We ran r²SCAN on B2 ZnCu and found that its mean atomic volume is 12.4 Å³/atom. In experiments on ZnCu (Pm-3m), the volume is 12.77 Å³/atom (diffraction).